{"compound": "BiSb3STe5", "space_group": "Pm", "method": "MACE-MPA-0+D3(BJ) (machine-learned potential)", "atomic volume [Å3/atom]": 30.8}
{"compound": "In3BN2P2", "space_group": "P-4m2", "system": "under biaxial strain of +0.75% in the (001) plane", "method": "HSE06 hybrid DFT", "wavenumber of the lowest-lying optical phonon at the Brillouin zone centre (negative if imaginary) [cm-1]": 77.55}
{"compound": "TiMoZn4", "space_group": "P4/mmm", "method": "HSE06 hybrid DFT", "atomic volume [Å3/atom]": 14.8}
{"compound": "ZnCdSb4", "space_group": "Pc", "method": "r2SCAN meta-GGA", "formation enthalpy [eV atom⁻¹]": -0.07}
{"compound": "Zr2VAl3", "space_group": "R-3m", "system": "under uniaxial strain of +2.4% in the [0001] direction, other dimensions fixed", "method": "PBEsol+DMFT", "highest long-lived on-site d-electron moment in the paramagnetic (PM) phase [μB]": 1.015, "max. d-shell μ_inst [μB]": 2.179, "quasi-particle mass in units of the bare band mass": 1.507}
{"compound": "Y6Cu2AlIn3", "space_group": "I4mm", "method": "PET-MAD-S 1.6 (machine-learned potential)", "wavenumber of the lowest-lying optical phonon at the Brillouin zone centre (negative if imaginary) [cm-1]": 58.20}
{"compound": "FeAs2 (iron diarsenide)", "space_group": "I4/mcm", "method": "HSE06 hybrid DFT", "atomic volume [Å3/atom]": 13.8, "measured": "FeAs2 (Pnnm): volume = 15.24 Å³/atom (diffraction)"}
{"compound": "Si3Ge2Sn", "space_group": "I-4m2", "system": "under uniaxial strain of -2.4% in the [001] direction", "method": "DFT (PBEsol)", "strain energy per atom [meV per atom]": 3.721, "axial stress under uniaxial loading (tensile positive) [GPa]": -2.019}